DFT results

Q: What does r²SCAN+SOC give for La2NiZn (Amm2, no. 38) (under biaxial strain of +3% in the (001) plane)?
A: The density of states within about 0.2 eV of the Fermi energy is 0.921 states/eV per atom and the average v_F is 2.439 10⁵ m/s.

Measurements on In6WO12 (R-3) find a volume of 12.19 Å³/atom (diffraction).
Q: What does r²SCAN give for In6WO12 (R-3, no. 148)?
A: The volume is 12.3 A^3/atom.

Task: estimate the LDA result for ordered BaS0.5Te0.5 (P4/mmm, no. 123).
Answer: total energy with respect to the R-3m structure 62.40 meV per atom

Task: estimate the GGA-PBEsol result for Rb3YCl6 (R-3).
Answer: bulk modulus K 14 GPa

Task: estimate the GGA-PBEsol result for CoIn4 (Ccce, no. 68) (keeping the CoSn4 lattice) (remark: doubtful).
Answer: spin polarisation in the vicinity of the Fermi level -3.42 % and highest spin magnetic moment among all atomic sites 0.084 Bohr magnetons

Task: estimate the GGA-PBEsol result for PtGaAl2 (Cmcm, no. 63).
Answer: bulk resistivity at room temperature 18.2 uOhm cm

Task: estimate the GGA-PBEsol result for Ca2ZnO3 (P2_1/m, no. 11).
Answer: volume 12.2 A^3/atom

Task: estimate the MACE-MPA-0 (machine-learned potential) result for ordered Hf0.25Zr0.5Ti0.25O2 (Cmm2, no. 35).
Answer: volume 12.5 A^3/atom

Task: estimate the GGA-PBEsol result for ordered Mo0.5W1.5IrNi (Fmm2, no. 42).
Answer: density of states within about 0.4 eV of the Fermi energy 0.700 states/eV per atom, shear modulus (VRH average) 145.2 GPa, Young's modulus E in the Hill approximation 377.9 GPa, Γ-point frequency of the computational cell's topmost phonon branch 241.9 cm-1, mixing enthalpy with respect to Pmmm Mo2IrNi and Pmmm W2IrNi -2.212 meV per atom and ν_VRH 0.301

Task: estimate the HSE result for PtAu3 (C2/m, no. 12) (under biaxial strain of +2.4% in the (001) plane).
Answer: minimum optical phonon frequency ω_min at the Γ point (imaginary modes negative) 45.24 cm-1

Task: estimate the GGA-PBEsol result for LiAg4F5 (I4/m) (remark: without LO-TO splitting).
Answer: highest Γ-point phonon frequency 365 cm-1

Task: estimate the GGA-PBEsol result for SrCdS2O8 (R-3, no. 148) (keeping the SrMgS2O8 lattice).
Answer: minimum optical phonon frequency ω_min at the Γ point (imaginary modes negative) 89.06 cm-1, average electronic part of the relative permittivity 3.107, direction-averaged n(0) 1.763 and birefringence n_∥ − n_⊥ relative to the optic axis -0.013

Q: What does TM give for Bi2RuAlO6 (R-3, no. 148)?
A: The calculated E_gap is 0.00 eV.

Q: What does GGA-PBEsol give for Hf2CuAs4 (P-4m2, no. 115)?
A: The density of states within about 0.2 eV of the Fermi energy is 0.219 states/eV per atom, the shear modulus (VRH average) is 54.97 GPa, the Young's modulus E in the Hill approximation is 143.4 GPa, the elastic tensor component C11 is 204.7 GPa, the elastic tensor component C12 is 95.57 GPa and the elastic tensor component C13 is 95.57 GPa.

Task: estimate the GLLB-SC result for chalcopyrite-type LiPN2.
Answer: calculated E_gap 6.68 eV

Q: What does HSE give for Y2La2ON3 (Pm, no. 6) (remark: without LO-TO splitting)?
A: The highest Γ-point phonon frequency is 508 cm-1.